| Formula | Symmetry | System | Method | Remark | Result | lab value |
|---|---|---|---|---|---|---|
| MgVF5 | C2/c | - | Hartree-Fock | - | calculated band gap 17.55 eV | - |
| Ga4B3Sb7 | R3 | - | GGA-PBEsol | - | formation energy 0.17 eV per atom | - |
| TlIrS2 | P63/mmc | - | BEEF-vdW | - | formation energy -0.37 eV per atom | - |
| Ru3Co3Ni | I4mm | ε_biax = -4.5% in the (001) plane, all other strains zero | r²SCAN | doubtful | spin polarisation near the Fermi level -14.10 %; energy relative to the unstrained cell 79.40 meV/atom; mean in-plane stress, positive in tension -27.00 GPa | - |
| Ta2W3Mo2 | R-3m | biaxially strained by -1% in the (0001) plane | r²SCAN | - | density of states within about 0.2 eV of the Fermi level 0.374 states/eV per atom; energy relative to the unstrained cell 3.794 meV/atom; mean in-plane stress, positive in tension -3.781 GPa | - |
| inverse Heusler Mn2CoSi | - | - | r²SCAN | doubtful | density 7.300 g/cm³; mean distance to the nearest neighbour 2.441 Å; lattice constant a 5.637 Å; mean distance from the Mn site to its 8 nearest neighbours 2.441 Å | - |
| Cu3Au-type ZrIr3 | - | - | GGA-PBEsol | - | volume 15.2 Å³ per atom | volume = 15.33 Å³/atom (diffraction) |
| Ba3HfZr2As6 | C2/m | - | HISS | - | volume 26.7 Å³ per atom | - |
| SrBi2O4 | C2/m | - | HSE03 | - | calculated smallest direct gap 3.578 eV | - |
| Tl4Ga4Se7Te | P3m1 | - | r2SCAN+D3(BJ) | doubtful: the gap is so narrow that the bands may be crossed or inverted | calculated band gap 0.04 eV | - |
| UCoAl | P-62m | biaxially strained by +0.75% in the (0001) plane | r²SCAN | doubtful: a reported test of magnetic order or of stability may not show what is said of it | net magnetic moment 0.52 μB per atom | - |
| Lu3CuO6 | P-1 | - | HSE | - | calculated smallest direct gap 2.243 eV | - |
| Hf5Zn2Al | I4/mmm | on the lattice of Ti5Zn2Al | GGA-PBEsol | - | density of states within about 0.2 eV of the Fermi level 0.681 states/eV per atom; shear modulus (Hill average) 79.72 GPa; Young's modulus (Hill average) 213.6 GPa; elastic constant C11 292.2 GPa; elastic constant C12 183.7 GPa; elastic constant C13 192.6 GPa | - |
| C2H5AsO2 | P1 | at 4 GPa | optPBE-vdW | - | volume 9.4 Å³ per atom | - |
| CoPtNi3Al5 | I4mm | biaxially strained by +3% in the (001) plane | r²SCAN | - | density of states within about 0.4 eV of the Fermi level 0.509 states/eV per atom; energy relative to the unstrained cell 6.419 meV/atom; mean in-plane stress, positive in tension 2.972 GPa | - |
| Sn4CdTe5 | I4 | - | HSE | doubtful: it includes the strain energy of another functional's geometry | formation energy -0.28 eV per atom | - |